* Ga8PAs6Sb (No. 160): r2SCAN meta-GGA mass density 5.199 g/cc, mean nearest-neighbour distance 2.447 Å, length of lattice vector a 4.030 Å, c lattice constant 79.03 Å, mean Ga-site bond distance (CN = 4) 2.469 Å
* Ti4InMgC2 (No. 187): GGA-PBEsol (remark: without LO-TO splitting) ω_max(Γ) 648 1/cm
* IrNi2InB (No. 123): HSEsol softest optical mode frequency at q = 0 (negative if unstable) 91.72 1/cm
* Cd7ZnTe8 (P3m1): PET-MAD-S 1.6 (machine-learned potential) (remark: without LO-TO splitting) ω_max(Γ) 184 1/cm
* TiHfZr2 (No. 123), using the ScHfZr2 cell parameters: GGA-PBEsol N(E) within ~0.2 eV of EF 1.704 states/eV per atom, average vF 3.495 10⁵ m/s, orientationally averaged unscreened plasma frequency 5.686 eV, basal-plane Drude plasma energy ħω_p 5.744 eV, bare c-axis plasma frequency ωp,c 5.570 eV, bulk resistivity × MFP, directional mean 6.314 10⁻¹⁶ Ω m²
* Nb2PtCu (No. 139): HSE06 hybrid DFT E_form -0.30 eV/atom
* SiSe2 (No. 20): r2SCAN-L cell volume per atom 28.6 Å^3/atom; vs lab value: SiSe2 (Ibam): volume = 28.25 Å³/atom (diffraction)
* PbNb2O6 (No. 12), -3% isotropic strain within the (001) plane: HSE06 hybrid DFT maximum first-shell bond length around lead 2.553 Å, lattice strain perpendicular to the (001) planes 2.980 %
* InZn2Sn (No. 225): MS-PBEl cell volume per atom 21.0 Å^3/atom
* hexagonal Pd2Ge: r2SCAN+SOC cell volume per atom 15.0 Å^3/atom
* NiPt2Cu2Ga (No. 10): BEEF-vdW N(E) within ~0.4 eV of EF 0.539 states/eV per atom, enthalpy of mixing ΔH_mix from the Cmmm end members Ni3Cu2Ga and Pt3Cu2Ga -17.05 meV/atom
* VMo2W3 (No. 123): HSE06 hybrid DFT elastic stiffness constant C33 527.7 GPa, elastic stiffness constant C44 106.4 GPa, ν (Hill average) 0.305, speed of sound (longitudinal, polycrystalline) 5.724 km/s, transverse acoustic velocity vT in polycrystalline form 3.033 km/s, Debye temperature ΘD from the average sound velocity 407.5 K